DFT results

Formula	Symmetry	System	Method	Volume [Å³ per atom]	expt.
NaRaSF	R-3m	-	r2SCAN	25.8	-
PaNiPt2	Pnma	no spin	r2SCAN	16.9	-
SrRhGe	Pnma	-	r2SCAN	20.8	-
D019 V3Sn	P63/mmc	-	PBE	15.6	volume 15.99 Å³/atom (diffraction)
hexagonal Li₃Ca₂Cu₂As₃	P6₃/mmc, No. 194	-	r2SCAN+rVV10	17.7	-
hexagonal ferric fluoride (FeF₃)	P6₃22, No. 182	-	r2SCAN+U	11.8	FeF3 (R-3c): volume 12.98 Å³/atom (diffraction)
monoclinic Rb₂AgO₂	C2/m, No. 12	spin-paired calculation	r2SCAN	20.8	-
triclinic caesium lead triiodide (CsPbI₃)	P-1, No. 2	-	r2SCAN+rVV10	48.7	CsPbI3 (Pnma): volume 44.39 Å³/atom (293 K, diffraction)
monoclinic NiOsSe₄	P2₁/c, No. 14	-	r2SCAN	18.1	-
HfZrCo4	F-43m	-	r2SCAN	13.8	-
YCo4Ga	P-6m2	-	r2SCAN	14.2	-
tetragonal Cs₂RbHgF₅	I4/mcm, No. 140	-	r2SCAN	22.9	-
monoclinic Li₂MgMn₃O₆	C2/m, No. 12	-	r2SCAN	9.5	-
tetragonal MgAlVO₄	P4₁, No. 76	-	r2SCAN+U	10.1	-
rhombohedral CsRbBr₂	R-3m, No. 166	-	r2SCAN	45.1	-
rhombohedral Sn₄GeTe₄Se	R3m, No. 160	-	r2SCAN+rVV10	30.0	-